First-principles data

## Mg3Zn3S5Se in P3m1
r2SCAN results
heat of formation: -1.28 eV/atom

## BiSbBr6, sheet
PBEsol results
heat of formation: -0.83 eV/atom

## trigonal RuCoIrSi6 in #156
r2SCAN results
remark: doubtful: it includes the strain energy of another functional's geometry
heat of formation: -0.38 eV/atom

## tetragonal NiY2O4 in #139
PBEsol results
remark: doubtful
heat of formation: -2.67 eV/atom

## hexagonal W2Al5N7 in #187
PET-OMat-S (machine-learned potential) results
heat of formation: -0.60 eV/atom

## orthorhombic Al2PAs in #25
PET-OMAD-S (machine-learned potential) results
heat of formation: -0.50 eV/atom

## Ba3ZrSn2O9 in P-3m1
r2SCAN results
heat of formation: -2.86 eV/atom

## trigonal Ta4OSe7 in #156
LDA results
heat of formation: -1.00 eV/atom

## Pt2Ni2SiGe3 in Pm
r2SCAN results
heat of formation: -0.41 eV/atom

## TiSiC2 in P3m1
AM05 results
remark: doubtful: it includes the strain energy of another functional's geometry
heat of formation: -0.10 eV/atom

## cubic calcium monosilicide in #216
revPBE results
remark: doubtful: it includes the strain energy of another functional's geometry
heat of formation: 0.77 eV/atom
measured: CaSi (Cmcm): formation enthalpy = -99.21 kJ/mol (powder, 298 K, Knudsen effusion mass spectrometry and microbalance)

## orthorhombic SrAl3Ga in #66
PET-OMat-S (machine-learned potential) results
heat of formation: -0.28 eV/atom

## monoclinic Sr2HfCrO6 in #12
PBE+U results
heat of formation: -3.21 eV/atom

## AlB5Sb6 in P-62m
PET-OMAD-S (machine-learned potential) results
remark: doubtful: it includes the strain energy of another functional's geometry
heat of formation: 0.88 eV/atom

## tetragonal NaLaSbI in #123
PBE+D3 results
heat of formation: -1.31 eV/atom

## rhombohedral BiGaSe2Te in #160
LDA results
remark: doubtful: it includes the strain energy of another functional's geometry
heat of formation: -0.28 eV/atom